Calculated properties

formula, space group, functional, volume [Å³/atom], measured
rhodium tetrafluoride (RhF4), "Fdd2, orthorhombic", r²SCAN, 12.6, -
nickel metaphosphate (NiP2O6), "C2/c, monoclinic", r2SCAN+U, 11.6, -
RuIn3, "P42/mnm, tetragonal", r²SCAN, 22.5, -
perovskite YMO, -, r2SCAN+U, 11.4, YMnO3 (P63cm): volume = 12.49 Å³/atom (diffraction)
Bi2InS4Cl, "C2/m, monoclinic", r2SCAN+rVV10, 23.2, -
SnP2O6F2, "P-3, trigonal", r2SCAN+rVV10, 13.1, -
La6NiGe2S14, P3, r²SCAN, 23.5, -
CrV3S8, "P-6m2, hexagonal", r2SCAN+rVV10, 17.2, -
LiCu2P2, "I4/mmm, tetragonal", r²SCAN, 14.1, volume = 14.43 Å³/atom (diffraction)
TlPbPSe4, Pna21, r2SCAN+rVV10, 28.1, -
CaZr(BO3)2, R-3, r²SCAN, 11.3, -
SiPN3, "P21, monoclinic", r²SCAN, 11.2, -